Computed values

Li<sub>2</sub>Ti<sub>2</sub>O<sub>5</sub> (lithium dititanate) in C2/m by DFT (r2SCAN) => mean atomic volume 9.8 Å³/atom
VKOF<sub>3</sub> in Pc by r²SCAN+rVV10 => mean atomic volume 14.0 Å³/atom
La8Ni2Sb5 in P1, no spin by DFT (r2SCAN) => mean atomic volume 30.7 Å³/atom
Sr<sub>4</sub>GeAs<sub>4</sub> in P-43n by DFT (r2SCAN) => mean atomic volume 29.4 Å³/atom
NiRb<sub>3</sub>F<sub>6</sub> in C2/m by r²SCAN+U => mean atomic volume 17.1 Å³/atom
Rh<sub>3</sub>CaSi<sub>2</sub> in Imma, nonmagnetic calculation by DFT (r2SCAN) => mean atomic volume 15.9 Å³/atom
Ba2GaGeN in P21/m by DFT (r2SCAN) => mean atomic volume 27.1 Å³/atom [experiment: volume = 26.90 Å³/atom (diffraction)]
AuTlO in Fmmm by rev-vdW-DF2 => mean atomic volume 21.8 Å³/atom
Pd<sub>9</sub>Fe<sub>3</sub>Li<sub>8</sub> in P4/mmm by DFT (r2SCAN) => mean atomic volume 12.9 Å³/atom
Ca<sub>6</sub>Li<sub>7</sub> in R-3m by r²SCAN+rVV10 => mean atomic volume 31.4 Å³/atom
Lu3Bi2Zr3O8 in P4/mmm by DFT (r2SCAN) => mean atomic volume 15.4 Å³/atom
Fe<sub>2</sub>O<sub>3</sub> (iron sesquioxide) in P-31c by r²SCAN+U => mean atomic volume 10.3 Å³/atom [experiment: Fe2O3 (R-3c): volume = 10.09 Å³/atom (diffraction)]
Ga<sub>2</sub>LiNaTe<sub>4</sub> in I222 by HSEsol => mean atomic volume 27.2 Å³/atom
KCsH<sub>2</sub> in I4<sub>1</sub>/amd by r²SCAN+rVV10 => mean atomic volume 27.0 Å³/atom
MnB<sub>2</sub>O<sub>4</sub> in I422 by r²SCAN+U => mean atomic volume 8.8 Å³/atom
SbNH<sub>3</sub>Cl<sub>7</sub> in R3 by r²SCAN+D4 => mean atomic volume 20.5 Å³/atom
AlKCs<sub>2</sub>As<sub>2</sub> in Pccm by r²SCAN+rVV10 => mean atomic volume 33.7 Å³/atom
PdKI<sub>3</sub> in P2/m by DFT (r2SCAN) => mean atomic volume 44.3 Å³/atom
Al3B2P4O16(PO4) in I-4 by DFT (r2SCAN) => mean atomic volume 12.8 Å³/atom
Ni<sub>2</sub>Tl<sub>2</sub>BrCl<sub>5</sub> in P4/mmm by r²SCAN+rVV10 => mean atomic volume 22.5 Å³/atom
BiBaLi in P4/nmm by r²SCAN+rVV10 => mean atomic volume 32.2 Å³/atom
tarbuttite (zinc hydroxide phosphate) by r²SCAN+D4 => mean atomic volume 10.6 Å³/atom [experiment: volume = 10.82 Å³/atom (diffraction)]
Bi2ZnTiO6 in Cm by vdW-DF3-opt2 => mean atomic volume 14.0 Å³/atom
RbCa2InBr6 in Pmn21 by r²SCAN+rVV10 => mean atomic volume 33.3 Å³/atom